Computed values

- Tl3AsSeS2 (Cm): PET-MAD-S 1.6 (machine-learned potential) isotropic shear modulus μ (Hill approximation) 6.94 GPa, Young's modulus (Voigt–Reuss–Hill average) 18.42 GPa, maximum zone-centre phonon frequency ω_max of the modelled cell 342.6 cm^-1, Poisson's ratio (Hill) 0.327, polycrystalline longitudinal sound velocity 1.980 km/s, aggregate shear-wave velocity VS 1.004 km/s
- SnMoS4 (#12), atomically thin sheet, 1L: PBE+D3(BJ) cleavage energy Ecl 0.44 J/m2
- WGeSi (#63), (0 0 1) slab, 11.5-Å-thick slab: LDA E_surf 2.30 J/m2
- RuCoAl2 (P21): GGA-PBE calculated band gap Eg 0.00 eV
- WMoTe4 (#8): SevenNet-0+D3(BJ) (machine-learned potential) lowest optical-branch frequency at the BZ center (negative for an imaginary mode) 45.52 cm^-1
- Pd2Au (#63), (0 0 1) slab, 5.9-Å-thick slab: GGA-PBEsol electronic density of states near the Fermi level (within about 0.2 eV) 1.314 states/eV per atom
- Li3InCo2O6 (C2/m): PET-OMat-S (machine-learned potential) isotropic shear modulus μ (Hill approximation) 53.93 GPa, Young's modulus (Voigt–Reuss–Hill average) 140.2 GPa, maximum zone-centre phonon frequency ω_max of the modelled cell 550.1 cm^-1, formation energy referenced to the R-3m phases of LiCoO2 and LiInO2 51.01 meV per atom, Poisson's ratio (Hill) 0.300, polycrystalline longitudinal sound velocity 6.005 km/s
- Hf3TaSe7Te (#156): GGA-PBE electronic density of states near the Fermi level (within about 0.4 eV) 0.287 states/eV per atom
- alpha-Na2MgPb, (10-10) slab, 4.5-Å-thick slab: HSE06+D3(BJ) CBM depth below vacuum 2.42 eV
- tin monoxide, F at the O position in a sheet, F doping level: 12.5%: GGA-PBE electron work function 2.84 eV
- PdAuSn8 (C222): GGA-PBE lowest optical-branch frequency at the BZ center (negative for an imaginary mode) 36.14 cm^-1
- Ge3SiO8 (#10), neutral Ge vacancy defect (site 2 of 2), 48-atom supercell, elemental reference states: GGA-PBE formation enthalpy 11.05 eV
- V2Pt5NiSi8 (Pm): SevenNet-l3i5 (machine-learned potential) V/N 14.4 A^3/atom
- Y4Ni3PtSb4 (#215): GGA-PBE V/N 22.2 A^3/atom
- Co3NiB2 (#42), (1 1 0) slab, 3.6-Å-thick slab: GGA-PBE E_surf 2.35 J/m2
- rhombohedral boron nitride, atomically thin sheet, thickness of 5 layers: TPSS (remark: doubtful) ionization energy 5.29 eV
- FeCo2 (#63), (0 0 1) slab, 4.1-Å-thick slab: GGA-PBEsol mean nearest-neighbour distance 2.336 angstrom, distance between the top and bottom atomic planes of the slab 2.155 angstrom, shortest nearest-neighbor distance 2.322 angstrom
- hexagonal close-packed ruthenium, (10-10) slab, 4.7-Å-thick slab: GGA-PBEsol (remark: doubtful: it includes the strain energy of another functional's geometry) E_surf 3.20 J/m2
- BaSrBiSb5 (P4/mmm): MACE-MPA-0 (machine-learned potential) isotropic shear modulus μ (Hill approximation) 9.59 GPa, Young's modulus (Voigt–Reuss–Hill average) 26.80 GPa, stiffness matrix element C11 54.93 GPa, stiffness matrix element C12 38.45 GPa, stiffness matrix element C13 38.35 GPa, stiffness matrix element C33 52.61 GPa
- MoSeTe, atomically thin sheet: GGA-PBEsol average in-plane Young's modulus of the sheet 100.5 N/m
- Ga4P2AsSb (#160): GGA-PBE a-axis length 4.061 angstrom, unit-cell parameter c 39.89 angstrom, mass density 4.699 g/cm3, mean nearest-neighbour distance 2.438 angstrom, shortest nearest-neighbor distance 2.373 angstrom
- MgCdTe2 (#160), (11-20) slab, 6.9-Å-thick slab: GGA-PBEsol mean nearest-neighbour distance 2.749 angstrom, distance between the top and bottom atomic planes of the slab 4.967 angstrom, shortest nearest-neighbor distance 2.731 angstrom
- YAgSi (#189): r²SCAN (remark: doubtful: the average over energy may be far from the value at the Fermi level itself, and can even change the other way) electronic density of states near the Fermi level (within about 0.4 eV) 0.161 states/eV per atom
- W3Ge2Si4 (#42), (1 0 0) slab, 4.6-Å-thick slab: r²SCAN (remark: doubtful: it includes the strain energy of another functional's geometry) E_surf 2.07 J/m2
- tetragonal hafnium oxide, (1 0 0) slab, 12.6-Å-thick slab: SevenNet-l3i5 (machine-learned potential) E_surf 1.23 J/m2
- 15R-zinc sulfide, (11-20) slab, 7.7-Å-thick slab: GGA-PBE E_surf 0.39 J/m2
- PdSbSe (#198): GGA-PBEsol a-axis length 6.312 angstrom [experimental value: a = 6.323 Å]
- tetragonal stannous fluoride, (0 0 1) slab, 6.1-Å-thick slab: PBE0@PBE calculated band gap Eg 4.75 eV
- K3RbNa4Te4 (P-43m): GGA-PBEsol isotropic shear modulus μ (Hill approximation) 5.43 GPa, Young's modulus (Voigt–Reuss–Hill average) 14.70 GPa, formation energy referenced to the F-43m phases of RbNaTe and KNaTe 1.062 meV per atom, Poisson's ratio (Hill) 0.353, polycrystalline longitudinal sound velocity 2.897 km/s, aggregate shear-wave velocity VS 1.382 km/s
- YScAlN3 (#156), (11-20) slab, 8.0-Å-thick slab: SevenNet-0 (machine-learned potential) E_surf 1.73 J/m2
- BiSbTe3 (Cm), sheet, 1 layer: LDA ionization energy 5.11 eV
- W2MoCrN4 (P-3m1), Ni substituting for Cr, 1 in 4: r²SCAN a-axis length 2.856 angstrom, unit-cell parameter c 11.12 angstrom, ⟨d⟩ from the doped site to its 6 NNs 2.161 angstrom